First-principles data

crystal & space group & case & method & remark & result & observed \\
\hline
Ni$_{3}$PdIn$_{8}$ & No. 221 & - & DFT (PBEsol) & - & speed of sound (shear waves, polycrystal) 2.141 km/s; Debye temperature derived from elastic moduli 264.1 K & - \\
ordered BeS$_{0.5}$Se$_{0.5}$ & No. 122 & -0.8% uniaxial strain along [100] & DFT (r2SCAN) & - & average volume per atom 15.7 Å3/atom & - \\
TlGa4AlP6 & P3m1 & - & GFN1-xTB (tight binding) & without LO-TO splitting & highest phonon wavenumber at q = 0 (without LO–TO splitting) 410 cm⁻¹ & - \\
L21 TaCo$_{2}$Al & - & -1.5% biaxial strain in the (001) plane & r2SCAN+rVV10 & - & D(E) averaged from about 0.2 eV below to about 0.2 eV above E$_{F}$ 0.205 states/eV per atom; average electron speed at the Fermi level 4.826 10⁵ m/s; spin polarisation near the Fermi level 100 %; largest atomic spin magnetic moment 1.149 Bohr magnetons; strain energy 6.372 meV/atom; mean in-plane stress σ$_{∥}$ (positive = tensile) -5.322 GPa & unstrained TaCo2Al (Fm-3m): ordered moment 0.75 μB (for Co) \\